First-principles data

| compound | symmetry | case | expt. | method | result |
|---|---|---|---|---|---|
| LiSrB3S6 | Cc | - | - | r²SCAN with independent particles and HSE06's gap, at long wavelengths | long-wavelength birefringence in the independent-particle approximation 0.364; index of refraction n(λ → ∞) at the independent-particle level 2.08 |
| trigonal InTe | P3m1 | - | InTe (Fm-3m): volume 29.22 Å³/atom (diffraction) | r²SCAN+rVV10 | V/N 35 Å3/atom |
| hexagonal Rh3In | P6_3/mmc | - | - | DFT (r2SCAN) | V/N 15 Å3/atom |
| monoclinic Lu3Sc3Ru2 | C2 | - | - | DFT (r2SCAN) | ΔHf -0.3 eV/atom |
| hexagonal SrZnOSe | P6_3mc | - | - | hybrid DFT (HSE06) | computed Eg^dir 3.19 eV |
| Mg2PtSi | P63/mmc | - | - | phonons alone in r²SCAN, at 300 K | electronic mean free path ℓ at T = 300 K calculated with r²SCAN 16.4 nm |
| orthorhombic KYBeSe3 | Cmcm | carriers: holes, per-atom: 0.1 | - | DFT (r2SCAN) | r2SCAN ωln for hole doping of 0.1 per atom 10.9 meV |
| Sn2SiSe4 | Pc | - | - | r²SCAN, averaged at 300 K | ⟨mh*⟩ 0.33 m_0 |
| InGa2AsP2 | Cm | - | - | r²SCAN+rVV10 | average electron effective mass 0.10 m_0 |
| rhombohedral LiBi(CO3)2 | R-3 | - | - | DFT (r2SCAN) | ΔHf -1.6 eV/atom |
| Ba4Sb2O | I4mm | - | - | DFT (r2SCAN) | computed Eg^dir 0.98 eV |
| orthorhombic Sm3SbO7 | Cmcm | - | - | DFT (r2SCAN) | ΔHf -3.2 eV/atom |
| anti-CdCl2-type Cs2O | R-3m | - | - | an optimally tuned hybrid (PBE-based, with a spin-orbit correction) | offset of the lowest direct gap above the band gap, calculated with the optimally tuned hybrid 0.62 eV |
| orthorhombic SiO2 | Cmc2_1 | - | SiO2 (phase not stated): formation enthalpy -910.9 kJ/mol (298.15 K, solid) | r²SCAN+rVV10 | ΔHf -3.0 eV/atom |
| fergusonite LuNbO4 | - | - | - | hybrid DFT (HSE06) | computed band gap Eg 5.2 eV |
| orthorhombic Cs4PbSe3 | Amm2 | - | - | r²SCAN with spin-orbit coupling | valence-band-edge spin splitting calculated with r²SCAN 2 meV; valence-band-edge Rashba constant calculated with r²SCAN 0.08 eV Å; uniaxial share of the spin texture around the valence band maximum, calculated with r2SCAN 94 %; CB-edge spin splitting Δc from r2SCAN 216 meV; Rashba coupling strength αR at the bottom of the conduction band in r2SCAN 0.73 eV Å |
| rhombohedral GaSiS | R-3m | - | - | hybrid DFT (HSE06) | computed band gap Eg 1.9 eV |
| rhombohedral K4CdAs2 | R-3m | temperature: 300 | - | Boltzmann equation in PET-MAD, on a structure that the potential relaxed and DFT didn't | average κL at 300 K (MLIP, BTE) 1.09 W m⁻¹ K⁻¹; κph at 300 K along the most thermally conductive direction, from the BTE using a machine learning potential (MLP) 1.11 W m⁻¹ K⁻¹; lowest principal lattice thermal conductivity (LTC) at 300 K from a phonon BTE calculation with a machine learning potential (MLP) 1.04 W m⁻¹ K⁻¹; anisotropy factor κ_lat(max)/κ_lat(min) at T = 300 K from the BTE with MLIP force constants 1.07; average isotopically pure lattice thermal conductivity at 300 K (BTE, machine-learning potential) 1.09 W m⁻¹ K⁻¹; mean frequency-normalised phonon linewidth at 300 K from MLIP-based Boltzmann transport 4.1 % |
| orthorhombic Pd2Au | Pnma | - | - | DFT (r2SCAN) | computed band gap Eg 0.0 eV |
| TlCrSn2Se6 | Cmcm | - | - | r²SCAN+rVV10 | ρ_calc 5.56 g/cc; decomposition energy ΔEd (compound minus competing phases) -1 meV per atom; E_coh per atom 3.48 eV/atom |
| monoclinic BiPO4 | C2 | - | BiPO4 (monoclinic, P21/c): formation enthalpy -1173 kJ/mol | DFT (r2SCAN) | ΔHf -2.1 eV/atom |
| CdSbSe2I | C2/m | - | - | r²SCAN+rVV10 | electron density-of-states effective mass 0.783 m_0; lightest principal electron mass 0.16 m_0; m*e along the heaviest axis 1.009 m_0; CB to CB+1 separation ΔE at the CBM k-point 0.68 eV; valence-band DOS effective mass 1.91 m_0; minimum eigenvalue of the hole effective-mass tensor 0.532 m_0 |
| monoclinic MgPd(SO4)2 | P2_1/c | - | - | DFT (r2SCAN) | high-frequency dielectric constant 3.28; minimum optical phonon frequency at q = 0 67 1/cm; top of the phonon spectrum at Γ with the LO–TO correction applied 1306 1/cm; frequency of the softest polar mode 195 1/cm; Δn(0) 0.63 |
| BaHg2 | P6/mmm | - | - | DFT (r2SCAN) | ρ_calc 9.25 g/cc; decomposition energy ΔEd (compound minus competing phases) -49 meV per atom; E_coh per atom 1.57 eV/atom; total DOS at the Fermi energy 0.85 per eV per atom |